Simulation summary

When CaLa3V4O12 (No. 111) (double counting: following, kelvin: 600) is calculated with PBEsol+DMFT at 600 K, paramagnetic, the energy gap from paramagnetic DMFT is 0.0 eV, the mass enhancement m*/m from DFT+DMFT is 4.5, the Sommerfeld coefficient γ per formula unit from DMFT is 196.9 mJ/(mol K²), the largest persistent on-site moment along one axis in the paramagnetic DMFT solution is 1.5 μ_B and the maximum DMFT instantaneous local moment √⟨m_z²⟩ is 1.95 μ_B. When MnTiI2Cl2 (P2/m) is calculated with r2SCAN+U+rVV10, the ρ_calc is 4.12 g/cc and the decomposition energy (negative if stable) is 27 meV per atom. We ran r2SCAN on LaTiOsO6 (No. 13) and found that its formation enthalpy is -2.65 eV/atom. We ran r2SCAN on La3Fe2Re2O12 (No. 1) and found that its ρ_calc is 7.51 g/cc, its cohesive energy is 6.21 eV/atom and its D(EF) is 0.097 per eV per atom. When C3S2 (No. 64) is calculated with HSE06, the calculated band-gap energy is 2.42 eV. We ran HSE06 on KBe2H5 (No. 183) and found that its formation enthalpy is -0.19 eV/atom. We ran r2SCAN+rVV10 on K2PbO3 (No. 12) and found that its total magnetic moment per atom is 0.00 μB/atom. We ran r2SCAN on Hf9Re4As (P63/mmc) and found that its total magnetic moment per atom is 0.00 μB/atom. When Cs2P4S11 (No. 5) is calculated with r2SCAN+rVV10, the average volume per atom is 26.4 Å^3/atom. When Ru2SiP (Pmc21) is calculated with r2SCAN, the total magnetic moment per atom is 0.00 μB/atom. We ran r2SCAN on Mg2NBr (No. 164) and found that its ρ_calc is 3.07 g/cc, its decomposition energy (negative if stable) is 164 meV per atom and its cohesive energy is 3.44 eV/atom. When vacancy-ordered double perovskite Cs2SnCl6 is calculated with HSEsol, the formation enthalpy is -1.68 eV/atom. We ran r2SCAN+rVV10 on LiTaMoO6 (No. 18) (gap: HSE06, wavelength: 589, thickness: 500) and found that its calculated EP at the smallest direct gap is 0.32 eV. When SrCuBS3 (No. 12) is calculated with r2SCAN, the total magnetic moment per atom is 0.00 μB/atom. When Li5Te2I (P3m1) is calculated with HSEsol, the formation enthalpy is -1.19 eV/atom. We ran r2SCAN on Eu2Sc2O5 (Ima2) and found that its formation enthalpy is -3.45 eV/atom. We ran r2SCAN+U+rVV10 on Cr2B2O5 (No. 2) and found that its maximum local magnetic moment is 3.07 μ_B, its saturation magnetization is 0.00 T and its FM stabilisation energy against the most favourable competing order is -37 meV per magnetic atom. When K2SiN2 (No. 72) is calculated with HSE06, the formation enthalpy is -0.56 eV/atom. We ran r2SCAN+rVV10 on Na3ScBr6 (No. 14) and found that its calculated band-gap energy is 3.60 eV. When Sr4Ta2O9 (No. 164) is calculated with PBE, the average volume per atom is 15.7 Å^3/atom. We ran HSE06 on Hg3S2 (No. 12) and found that its calculated smallest direct gap is 2.33 eV. When Li2MgGeSe4 (No. 31) is calculated with PBE, the formation enthalpy is -0.92 eV/atom. When K3Pb4O6 (No. 146) is calculated with r2SCAN, the formation enthalpy is -1.25 eV/atom. When RbAgHfTe3 (No. 63) is calculated with PBE, the average volume per atom is 32.8 Å^3/atom. Measurements on RbAgHfTe3 (P21/m) find a volume of 31.51 Å³/atom (diffraction).